Computed values

Calculations on CsZn₄BiAs₂ (P4/mmm) with PET-OMat-S (machine-learned potential) (remark: without LO-TO splitting) yield a top zone-centre optical mode of 205 1/cm. Calculations on ordered Sn₀.₂₅Si₀.₇₅ (R3m) ((0001) plane strained biaxially by -1.6%) with GW (G₀W₀@HSE06) yield a computed band gap of 0.61 eV. With SCAN+rVV10, we obtain for chalcopyrite CdGeP2 (I-42d) (+1% biaxial strain in the (001) plane, other dimensions held) a total energy per atom referenced to zero strain of 2.202 meV per atom and an average in-plane stress (tensile positive) of 1.668 GPa. Calculations on Na₂PbSb₂ (Ibam) with HSE06 (remark: without LO-TO splitting) yield a top zone-centre optical mode of 192 1/cm. With HSE06+BSE, we obtain for GaAl2N3 (Imm2) (at 9 GPa) a refractive index n at 589 nm with electron-hole interaction of 2.271. In the lab, GaAl2N3 (alloy, P63mc) shows a refractive index of 2.211 (film, along c, prism coupling at 632.8 nm). With r2SCAN+SOC, we obtain for VPbO2 (R-3m) (+3% uniaxial strain along [1-100]) an average DOS within approximately ±0.2 eV of the Fermi level of 0.503 states/eV per atom, a maximum local spin moment of 1.773 Bohr magnetons and a highest atom-resolved orbital moment mL in absolute value of 0.049 Bohr magnetons. Calculations on MoPt2-type VPt₂ with r2SCAN yield an a of 2.724 angstrom, a lattice parameter b of 3.790 angstrom, a lattice parameter c of 8.371 angstrom, a mass density of 16.95 g cm⁻³ and an average nearest-neighbour interatomic distance of 2.687 angstrom. In the lab, it shows a = 2.73, b = 3.8, c = 8.323 Å (diffraction, on the paper's own axes). With WC, we obtain for Ga₅AlSb₄As₂ (P3m1) a computed band gap of 0.00 eV.